| Formula | Symmetry | Functional | Remark | Volume [Å³ per atom] | experiment |
|---|---|---|---|---|---|
| tetragonal Mo1 Ni4 V8 W3 | #139 | r2SCAN+rVV10 | - | 13.1 | - |
| orthorhombic Co1 Sn4 | #68 | r2SCAN | - | 22.6 | - |
| ZnTe | P42/mnm | PBEsol | - | 29.4 | ZnTe (F-43m): volume = 28.08 Å³/atom (diffraction) |
| triclinic Ag4 Ga4 S1 Se7 | #1 | PBEsol | - | 23.9 | - |
| RhPt3Sb8 | R-3 | PBEsol | - | 22.3 | - |
| monoclinic ordered NiSi$_{0.5}$Ge$_{0.5}$ | #4 | r2SCAN | - | 12.0 | - |
| Hf3ZrNi6 | Cm | r2SCAN+rVV10 | - | 14.8 | - |
| MgCd2Zn2Se5 | R3m | MACE-MPA-0 (machine-learned potential) | - | 26.9 | - |
| orthorhombic La2 Ru2 Zn1 | #71 | r2SCAN | - | 21.4 | - |
| triclinic Ni1 Pd1 Pt2 S8 | #2 | r2SCAN+D3(BJ) | - | 17.6 | - |
| Sc2Te3 | C2/m | PET-MAD-S 1.6 (machine-learned potential) | - | 30.2 | Sc2Te3 (Fddd): volume = 29.41 Å³/atom (298 K, diffraction) |
| orthorhombic Ga3 Hf1 | #69 | PBEsol | - | 16.5 | Ga3 Hf1 (I4/mmm): volume = 17.01 Å³/atom (diffraction) |
| Sc2NO | C2/c | r2SCAN | - | 11.2 | - |
| hexagonal Br3 Fr1 Mn1 | #194 | PBEsol | not the ground state | 32.3 | - |
| Ti3Se | Cmcm | r2SCAN | - | 16.3 | - |
| monoclinic Ba2 Ir2 O1 S3 | #6 | r2SCAN | - | 23.4 | - |